Ba2Ta6O15(TeO3)2 (C2/m): theory against experiment

### Volume
| source | value | notes |
|---|---|---|
| measured | 14.48 Å³/atom | diffraction |
| r²SCAN | 14.69 Å³/atom | calculated |